First-principles data

strontium aluminum bismuth oxide (Sr₂AlBiO₆) in Fm-3m, no. 225
functional: r²SCAN
a: 7.954 angstrom
D_calc: 6.695 g/cm^3
average nearest-neighbor distance ⟨d_NN⟩: 2.104 angstrom
min. Al–1NN distance: 1.906 angstrom
longest Al–X distance (X = first-shell neighbor): 1.906 angstrom

Ga₅BN₃P₃ in Cm, no. 8
functional: GGA-PBEsol
a: 12.61 angstrom
cell parameter along the b axis: 3.417 angstrom
unit-cell parameter c: 8.270 angstrom
D_calc: 4.805 g/cm^3
average nearest-neighbor distance ⟨d_NN⟩: 1.965 angstrom
β (conventional cell): 106.4 deg

L12 PtAu3 in Pm-3m, -1% uniaxial strain along [111]
functional: r²SCAN
a: 4.075 angstrom
D_calc: 19.28 g/cm^3
average nearest-neighbor distance ⟨d_NN⟩: 2.868 angstrom
min. Pt–1NN distance: 2.868 angstrom
longest Pt–X distance (X = first-shell neighbor): 2.895 angstrom
mean transverse strain ε_trans: 0.426 %

lead zirconium tin oxide (Pb₂ZrSnO₆) in Amm2, no. 38
functional: GGA-PBEsol
a: 4.127 angstrom
cell parameter along the b axis: 8.210 angstrom
unit-cell parameter c: 8.303 angstrom
D_calc: 8.503 g/cm^3
average nearest-neighbor distance ⟨d_NN⟩: 2.137 angstrom

tantalum niobium nitride (TaNbN₂) in P-6m2, no. 187
functional: GGA-PBE
a: 2.956 angstrom
unit-cell parameter c: 5.783 angstrom
D_calc: 11.45 g/cm^3
average nearest-neighbor distance ⟨d_NN⟩: 2.235 angstrom

Sn6O in P-31m, at 2 GPa
functional: GGA-PBEsol
a: 5.915 angstrom
unit-cell parameter c: 5.265 angstrom
D_calc: 7.582 g/cm^3
average nearest-neighbor distance ⟨d_NN⟩: 2.445 angstrom
min. O–1NN distance: 2.445 angstrom
longest O–X distance (X = first-shell neighbor): 2.445 angstrom

tantalum niobium oxide (Ta₃NbO₁₀) in Pm, no. 6, +2% equibiaxial strain in (001)
functional: GGA-PBEsol
a: 3.957 angstrom
cell parameter along the b axis: 3.916 angstrom
unit-cell parameter c: 12.77 angstrom
D_calc: 6.679 g/cm^3
average nearest-neighbor distance ⟨d_NN⟩: 1.892 angstrom
min. Ta–1NN distance: 1.844 angstrom

lithium calcium nitride (Li₄CaN₂) in I4₁/amd, no. 141, +1.2% equibiaxial strain in (001)
functional: GGA-PBEsol
a: 3.783 angstrom
unit-cell parameter c: 25.17 angstrom
D_calc: 1.767 g/cm^3
average nearest-neighbor distance ⟨d_NN⟩: 2.026 angstrom
min. Li–1NN distance: 1.892 angstrom
longest Li–X distance (X = first-shell neighbor): 2.166 angstrom

intermetallic TaWMo in Fmm2, no. 42
functional: DFT-LDA
a: 3.162 angstrom
cell parameter along the b axis: 4.510 angstrom
unit-cell parameter c: 13.36 angstrom
D_calc: 16.06 g/cm^3
average nearest-neighbor distance ⟨d_NN⟩: 2.702 angstrom
min. W–1NN distance: 2.679 angstrom

LaScO3 in P3m1
functional: GGA-PBEsol
a: 3.680 angstrom
unit-cell parameter c: 5.787 angstrom
D_calc: 5.673 g/cm^3
average nearest-neighbor distance ⟨d_NN⟩: 2.177 angstrom
measured: LaScO3 (perovskite, Pnma): density = 5.786 g/cm³ (from unit-cell volume)

Mo₂Se₃Te in P3m1, no. 156, -0.8% equibiaxial strain in (0001)
functional: rev-vdW-DF2
a: 3.334 angstrom
unit-cell parameter c: 13.32 angstrom
D_calc: 7.207 g/cm^3
average nearest-neighbor distance ⟨d_NN⟩: 2.570 angstrom
min. Mo–1NN distance: 2.536 angstrom
longest Mo–X distance (X = first-shell neighbor): 2.711 angstrom

magnesium zinc oxide (MgZnO₂) in P-6m2, no. 187, ε_[0001] = +1.6%, uniaxial
functional: GGA-PBEsol
a: 3.459 angstrom
unit-cell parameter c: 4.350 angstrom
D_calc: 4.483 g/cm^3
average nearest-neighbor distance ⟨d_NN⟩: 1.997 angstrom
min. O–1NN distance: 1.997 angstrom
longest O–X distance (X = first-shell neighbor): 2.175 angstrom

CdZn5S4Se2 in P3m1, +1.6% uniaxial strain along [1-100]
functional: GGA-PBE
a: 4.010 angstrom
unit-cell parameter c: 19.50 angstrom
D_calc: 4.485 g/cm^3
average nearest-neighbor distance ⟨d_NN⟩: 2.390 angstrom
min. Se–1NN distance: 2.462 angstrom
longest Se–X distance (X = first-shell neighbor): 2.666 angstrom

B2 RuTa
functional: GGA-PBE
a: 3.172 angstrom
D_calc: 14.68 g/cm^3
average nearest-neighbor distance ⟨d_NN⟩: 2.747 angstrom
measured: a = 3.187 Å (diffraction); RuTa (L1_0, P4/mmm): density = 14.83 g/cm³

Ga2B3N4P in R3m
functional: PBE+D3(BJ)
a: 2.689 angstrom
unit-cell parameter c: 43.77 angstrom
D_calc: 4.706 g/cm^3
average nearest-neighbor distance ⟨d_NN⟩: 1.706 angstrom

Al₂Ti₅C₃ MAX phase, -1% equibiaxial strain in (0001)
functional: GGA-PBE
a: 3.044 angstrom
unit-cell parameter c: 48.83 angstrom
D_calc: 4.188 g/cm^3
average nearest-neighbor distance ⟨d_NN⟩: 2.253 angstrom
min. Al–1NN distance: 2.888 angstrom
longest Al–X distance (X = first-shell neighbor): 3.044 angstrom
measured: unstrained Al2Ti5C3 (R-3m): a = 3.064, c = 48.23 Å (powder, X-ray diffraction)

intermetallic NbSn₂ in Fddd, no. 70, ε_[001] = -1.2%, uniaxial
functional: GGA-PBEsol
a: 5.644 angstrom
cell parameter along the b axis: 9.843 angstrom
unit-cell parameter c: 18.83 angstrom
D_calc: 8.391 g/cm^3
average nearest-neighbor distance ⟨d_NN⟩: 2.867 angstrom
min. Nb–1NN distance: 2.831 angstrom
measured: NbSn2 (Fddd): a = 5.648, b = 9.86, c = 19.127 Å (diffraction, on the paper's own axes); unstrained NbSn2 (Fddd): density = 8.08 g/cm³

Zn₈Se₇Te in R3m, no. 160, ε_[0001] = -1.5%, uniaxial
functional: GGA-PBEsol
a: 4.042 angstrom
unit-cell parameter c: 77.69 angstrom
D_calc: 5.454 g/cm^3
average nearest-neighbor distance ⟨d_NN⟩: 2.436 angstrom
min. Se–1NN distance: 2.412 angstrom
longest Se–X distance (X = first-shell neighbor): 2.455 angstrom

MoGeSi in I4mm, no. 107, ε_[001] = +0.75%, uniaxial
functional: GGA-PBEsol
a: 3.241 angstrom
unit-cell parameter c: 8.073 angstrom
D_calc: 7.702 g/cm^3
average nearest-neighbor distance ⟨d_NN⟩: 2.625 angstrom
min. Mo–1NN distance: 2.622 angstrom
longest Mo–X distance (X = first-shell neighbor): 2.763 angstrom

intermetallic TiTaAl₆ in Cmmm, no. 65, -3% equibiaxial strain in (001)
functional: DFT-LDA
a: 5.194 angstrom
cell parameter along the b axis: 8.233 angstrom
unit-cell parameter c: 5.402 angstrom
D_calc: 5.617 g/cm^3
average nearest-neighbor distance ⟨d_NN⟩: 2.597 angstrom
min. Ta–1NN distance: 2.597 angstrom

B33 ZrCu
functional: r²SCAN
a: 3.237 angstrom
cell parameter along the b axis: 10.46 angstrom
unit-cell parameter c: 4.114 angstrom
D_calc: 7.382 g/cm^3
average nearest-neighbor distance ⟨d_NN⟩: 2.639 angstrom
min. Cu–1NN distance: 2.529 angstrom
measured: ZrCu (amorphous, metallic glass): density = 7.33 g/cm³

WC-type MoP
functional: GGA-PBEsol
a: 3.208 angstrom
unit-cell parameter c: 3.174 angstrom
D_calc: 7.451 g/cm^3
average nearest-neighbor distance ⟨d_NN⟩: 2.439 angstrom
min. Mo–1NN distance: 2.439 angstrom
longest Mo–X distance (X = first-shell neighbor): 2.439 angstrom
measured: a = 3.23 Å (hP2), density = 7.34 g/cm³

K₂SeBr₆ in Fm-3m, no. 225, ε_[111] = -2%, uniaxial
functional: r²SCAN
a: 10.46 angstrom
D_calc: 3.698 g/cm^3
average nearest-neighbor distance ⟨d_NN⟩: 2.817 angstrom
min. Br–1NN distance: 2.576 angstrom
longest Br–X distance (X = first-shell neighbor): 2.576 angstrom
mean transverse strain ε_trans: 0.507 %
measured: unstrained K2SeBr6 (K2PtCl6 type, Fm-3m): a = 10.36 Å

intermetallic TbLa₂Mn₉Pb₆ in P6/mmm, no. 191
functional: GGA-PBE
a: 10.10 angstrom
unit-cell parameter c: 4.548 angstrom